Simulation summary

[HSE06 hybrid DFT] tetragonal Bi2O2Se [#139]: length of lattice vector a = 3.876 angstrom, cell parameter along the c axis = 12.24 angstrom, ρ_calc = 9.549 g/cc, ⟨dNN⟩ = 2.504 angstrom, shortest bond length from Se to its first coordination sphere = 3.282 angstrom, first-shell Se bond distance (max.) = 3.876 angstrom [experimental value: a = 3.89 Å (body-centred tetragonal layered, X-ray diffraction)]
[vdW-DF-cx] orthorhombic Ta3SnSi [#65] (remark: doubtful: it includes the strain energy of another functional's geometry): ΔHf = -0.17 eV per atom
[r2SCAN meta-GGA] In4Al3P6Sb [R3m]: ΔHf = -0.43 eV per atom
[PBEsol+DMFT] hexagonal MnFe6Ge [#187], uniaxial [11-20] strain of +1.2%: maximum dynamically screened moment of a d shell in the paramagnetic state = 3.074 μB, max. d-shell μ_inst = 3.362 μB
[MACE-MPA-0 (machine-learned potential)] trigonal CaScAg2Ge2 [#164]: GH = 32.71 GPa, Hill-averaged Young's modulus = 83.79 GPa, elastic modulus C11 = 136.2 GPa, elastic modulus C12 = 68.34 GPa, elastic modulus C13 = 30.89 GPa, elastic modulus C33 = 78.67 GPa
[r2SCAN+D3(BJ)] orthorhombic Hf4Ni4BiSb3 [#42]: ΔHf = -0.43 eV per atom
[BEEF-vdW] tetragonal La5SbBi4 [#87]: calculated Eg = 0.00 eV
[DFT (PBEsol)] orthorhombic WPd7Pt [#44]: near-Fermi-level density of states (DOS, window half-width ≈ 0.2 eV) = 0.771 states/eV per atom